Computed values

crystal & symmetry & case & measured & functional & remark & result \\
\hline
CdSnO3 & R32 & +0.75% axial strain in the [1-100] direction & - & GGA-PBEsol & - & average Poisson strain -0.288 % \\
In2BN2As & Imm2 & - & - & PET-MAD-S 1.6 (machine-learned potential) & - & lowest zone-centre optic mode frequency (negative when imaginary) 102.2 cm-1 \\
C49 TiSi2 & Cmcm & - & - & GGA-PBE & - & average DOS within approximately ±0.2 eV of the Fermi level 0.271 states/eV per atom \\
ordered Sr0.25Ca0.75Si2 & C222 & uniaxial [010] strain of -3.6%, laterally clamped & - & PET-OMat-S (machine-learned potential) & - & strain energy 16.30 meV atom⁻¹; stress along the uniaxial loading direction (positive for tension) -7.067 GPa \\
Mg6S4SeTe & P3m1 & - & - & HSE06+D3(BJ)-ATM & - & calculated bandgap energy 2.1 eV \\
NiAs-type MgTe & - & - & - & GGA-PBEsol & - & electron band mass 0.28 m₀ \\
Hf2Au & I4/mmm & - & - & r²SCAN & without LO-TO splitting & highest phonon wavenumber at q = 0 (without LO–TO splitting) 169 cm-1 \\
YbSi & Cmcm & +1% (100) biaxial strain & - & GGA-PBE & - & average volume per atom 24 Å³ per atom \\
NbAsP & Cm & - & - & SevenNet-0 (machine-learned potential) & - & lowest zone-centre optic mode frequency (negative when imaginary) 44.78 cm-1 \\
CdAl2Se2Te2 & C2 & (001) plane strained biaxially by +3%, remaining dimensions unchanged & - & GGA-PBEsol & - & electron band mass 0.17 m₀ \\
ordered KI0.5Br0.5 & P4/mmm & - & - & LAK & without LO-TO splitting & highest phonon wavenumber at q = 0 (without LO–TO splitting) 145 cm-1 \\
IrRhCo2 & R-3m & - & - & SevenNet-0 (machine-learned potential) & - & lowest zone-centre optic mode frequency (negative when imaginary) 58.42 cm-1 \\
rhombohedral MoS2 & - & pressure: 4 GPa & MoS2 (R3m) at ambient pressure: volume 17.61 Å³/atom (diffraction) & PET-MAD-S 1.6+D3(BJ) (machine-learned potential) & - & average volume per atom 17 Å³ per atom \\
R8 Ge & R-3 & - & Ge (Fd-3m): volume 22.64 Å³/atom (298 K, diffraction) & GGA-PBEsol & - & average volume per atom 21 Å³ per atom \\
Pb2Si3C3Sn2 & R3m & pressure: 16 GPa & - & GGA-PBEsol & - & average volume per atom 16 Å³ per atom \\
TiIn3O6 & R3 & - & - & GGA-PBEsol & - & C13 106.7 GPa; C33 168.5 GPa; C44 52.36 GPa; largest single-site spin moment (m_max) 0.236 μ_B \\